Computed values

Task: estimate the PBEsol result for HfAuIn [F-43m, cubic] (ε_biax = +1% in the (001) plane).
Answer: E_strained − E_unstrained 2.326 meV per atom and half-trace of the in-plane stress tensor (compression negative) 1.804 GPa

Q: What does HSE06 give for TaHfSi [Fmmm, orthorhombic] (cell parameters taken from TaNbSi)?
A: The calculated bandgap is 0.00 eV.

Task: estimate the r2SCAN+D3(BJ) result for KHCl2 [I4/mcm, tetragonal] (cell parameters taken from KHBr2) (remark: without LO-TO splitting).
Answer: maximum zone-center phonon frequency (no LO-TO splitting) 851 cm-1

Task: estimate the PBEsol result for SrCa5O6 [C2/m] (-1.5% biaxial strain in the (001) plane).
Answer: V/N 13.8 Å³/atom

Q: What does r2SCAN give for InGeGaTe3 [P3m1]?
A: The electrical resistivity at 300 K is 69.9 micro-ohm cm.

Task: estimate the PBEsol result for gamma TiAl (under uniaxial strain of -3% in the [001] direction) (remark: without LO-TO splitting).
Answer: maximum zone-center phonon frequency (no LO-TO splitting) 327 cm-1

Task: estimate the r2SCAN result for ordered Cd0.25Zn0.75O [R3m, rhombohedral] (ε_biax = -2.4% in the (11-20) plane).
Answer: lowest optical-branch frequency at the BZ center (negative for an imaginary mode) 33.73 cm-1

Task: estimate the LDA result for CsNaAu2F8 [Imm2, orthorhombic].
Answer: calculated minimum direct energy gap 2.491 eV

Q: What does r2SCAN+SOC give for Hf4AsN2S [P-6m2, hexagonal]?
A: The heat of formation is -1.53 eV atom⁻¹.

Task: estimate the vdW-DF-C09 result for InGaB2P4 [Amm2].
Answer: calculated bandgap 0.00 eV

Q: What does PBEsol give for AgAl7 [Cmmm, orthorhombic]?
A: The lowest optical-branch frequency at the BZ center (negative for an imaginary mode) is 81.44 cm-1.

In experiments on unstrained LiO (P63/mmc), the optical gap is 3.0 eV (powder, 295 K, UV/Vis diffuse reflectance).
Q: What does PBE0-1/3 give for LiO [C2/m, monoclinic] (under uniaxial strain of -2.4% in the [010] direction)?
A: The calculated bandgap is 6.60 eV.

Task: estimate the PBEsol result for NaCaLaH6 [P3] (remark: doubtful).
Answer: mh* (harmonic average over directions) 1.663 m_e

Q: What does HSE06 give for TiPt6Pd [P4/mmm] (+2% biaxial strain in the (001) plane) (remark: without LO-TO splitting)?
A: The maximum zone-center phonon frequency (no LO-TO splitting) is 192 cm-1.

Task: estimate the PBEsol result for BaCaMg4Sb2Bi2 [Cm].
Answer: bulk modulus B0 38 GPa

Task: estimate the PBEsol result for PdAuAgCu [I-4m2].
Answer: θD from the mean sound velocity 242.8 K